Computed values

Within r²SCAN+rVV10, tetragonal palladium(II) fluoride is found to have a volume per atom of 13.9 Å3/atom. In experiments on it, the volume is 13.64 Å³/atom (diffraction). Cs2SiP2 in Ibam, orthorhombic was studied in r²SCAN+rVV10, where its frequency of the softest optical mode at the Brillouin-zone center equals 43 cm⁻¹ and its maximum phonon frequency ω_max at Γ (with NAC) equals 482 cm⁻¹. BaH5B in R3m, rhombohedral was studied in DFT-r2SCAN, where its net spin moment equals 0.00 μB per atom. Hg2GeTe3 in Cmc21 was studied in vdW-DF-cx, where its volume per atom equals 31.6 Å3/atom. RbGeCl3 in R3m was studied in DFT-PBEsol, where its volume per atom equals 28.6 Å3/atom. Experiment gives RbGeCl3 (P21/m) a volume of 30.86 Å³/atom (diffraction). Ge2As2Te5 in P-3m1, trigonal was studied in r²SCAN+D4, where its volume per atom equals 27.4 Å3/atom. Within DFT-r2SCAN, CdPdBa2 in Amm2, orthorhombic is found to have a frequency of the softest optical mode at the Brillouin-zone center of 43 cm⁻¹ and a highest zone-centre vibrational wavenumber excluding the longitudinal-optical (LO) shift of 121 cm⁻¹. Within DFT-r2SCAN, cadmium metagermanate ilmenite is found to have a volume per atom of 11.3 Å3/atom. Experiment gives CdGeO3 (C2/c) a volume of 12.98 Å³/atom (diffraction). Sc2W2AlC2N in R-3m was studied in DFT-r2SCAN, where its square root of the Fermi-surface average of v_F² equals 1.53 10⁵ m/s. SrNb2O6 (strontium metaniobate) in C2/m, monoclinic was studied in DFT-PBEsol, where its volume per atom equals 14.5 Å3/atom. Experiment gives SrNb2O6 (P21/c) a volume of 13.18 Å³/atom (diffraction). Within DFT-r2SCAN, Nb2Ba2O5 in P4/mmm, tetragonal is found to have a maximum on-site magnetic moment of 0.65 Bohr magnetons, a saturation magnetic polarisation J_s of 0.00 T, a magnitude of the spin polarization at the Fermi level of 0.0 % and an energy by which FM order is favored over the best competing order of -10.8 meV per magnetic atom. ordered Si3I0.5Br0.5 in P21/m, monoclinic (no spin) was studied in r²SCAN+D4, where its enthalpy of formation equals -0.16 eV per atom. Within r²SCAN+rVV10 with independent particles and HSE06's gap, at 589 nm, BaGe2S5 in Fd-3m is found to have a birefringence at 589 nm (if below the direct band gap) of 0.000. Within DFT-r2SCAN, RbKWO4 in Cm is found to have a density of 4.56 g/cm^3, an E_hull (compound itself excluded from the hull) of 3 meV per atom and a crystal binding energy relative to isolated atoms of 5.36 eV per atom. Within DFT-r2SCAN, SnIn2Sr in P4/mmm, tetragonal is found to have a width of the hyperbolic energy window of 0.00 eV, a C* of 1, a color coordinate L* of 90, a CIELAB a* of 1, a CIE b* of 0.00 and a minimum ħω_p over polarizations of 7.00 eV. AuGaTe2 in I-42d was studied in DFT-PBEsol, where its density equals 7.34 g/cm^3 and its DOS(E_F) equals 0.00 per eV per atom. Within DFT-r2SCAN, AlRhO3 in R3m (temperature: 300, grain: 20) is found to have a four-phonon scattering fraction for heat-carrying modes at 300 K from the Boltzmann transport equation with r2SCAN of 2 % and a Λ at κ_cum/κ_L = 0.5 (r2SCAN phonon BTE, 300 K) of 116.5 nm. Within r²SCAN+rVV10 with independent particles and HSE06's gap, where absorption reaches 1 per μm, RbNaO in P4/nmm (remark: by direct transitions alone, 0.14 eV above the indirect gap) is found to have a photon energy at α = 1 × 10⁴ cm⁻¹ of 3.96 eV. Within r²SCAN+rVV10, Ba5Te4I4Cl2 in P4/n, tetragonal is found to have an enthalpy of formation of -1.96 eV per atom. Within DFT-PBEsol, C14 Laves phase BaNa2 in P63/mmc, hexagonal is found to have a full-QHA α_V/3 at 300 K (PBEsol) of 44.4 10⁻⁶/K and a magnitude ratio of negative to positive mode contributions to the CTE at 300 K (PBEsol) of 0.0 %. half-Heusler SnPtTi was studied in DFT-r2SCAN, where its density equals 10.14 g/cm^3, its E_hull (compound itself excluded from the hull) equals -260 meV per atom and its crystal binding energy relative to isolated atoms equals 5.48 eV per atom. Within DFT-HSE06, InBaKAs2 in Cmc21, orthorhombic is found to have an enthalpy of formation of -0.77 eV per atom. LaCd2Si2 in I4/mmm was studied in DFT-r2SCAN, where its enthalpy of formation equals -0.34 eV per atom. Within DFT-r2SCAN, Ca4LiB3N6 in Im-3m, cubic is found to have a static k value of 13.5. MnLiP in R-3m, rhombohedral was studied in r²SCAN, averaged at 300 K, where its avg. m_h* equals 1.54 m_e. Within DFT-r2SCAN, ZnGa3Sb3Te in Pmm2 is found to have a density of 5.52 g/cm^3, an E_hull (compound itself excluded from the hull) of 29 meV per atom and a crystal binding energy relative to isolated atoms of 2.78 eV per atom. Within DFT-PBE, LaTcN2 in P4/mmm is found to have a density of 7.79 g/cm^3, an E_hull (compound itself excluded from the hull) of -160 meV per atom, a crystal binding energy relative to isolated atoms of 6.30 eV per atom and a DOS(E_F) of 0.40 per eV per atom. Within DFT-r2SCAN, Al2Rb2Sb2O7 in P-3m1, trigonal is found to have a highest zone-centre vibrational wavenumber excluding the longitudinal-optical (LO) shift of 1008 cm⁻¹, a phonon frequency ω of the strongest Raman-active mode with 120 < ω < 400 cm⁻¹ of 232 cm⁻¹, a scattering efficiency S of the strongest band at Raman shifts from 120 to 400 cm⁻¹ of 34.6 10⁻⁹ per cm and steradian, a differential Raman cross-section per unit volume summed over all non-LO lines between 120 and 400 cm⁻¹ of 69.4 10⁻⁹ per cm and steradian and a Raman area ratio A_peak/A_total (strongest peak within 120–400 cm⁻¹ over full spectrum) of 12 %. Within HSE06+D3, LiKTe in Pnma, orthorhombic is found to have a volume per atom of 26.3 Å3/atom. In experiments on LiKTe (P4/nmm), the volume is 30.12 Å³/atom (diffraction). La2AsTe in R-3m, rhombohedral was studied in DFT-r2SCAN, where its net spin moment equals 0.00 μB per atom. Within time-dependent LDA, Al2Ru3B2 in Cmmm, orthorhombic is found to have a main EELS peak energy (TDDFT) of 24.3 eV. Within DFT-r2SCAN, BaCuH3 in Pm-3m is found to have a density of 5.66 g/cm^3, a crystal binding energy relative to isolated atoms of 2.94 eV per atom and a DOS(E_F) of 0.058 per eV per atom.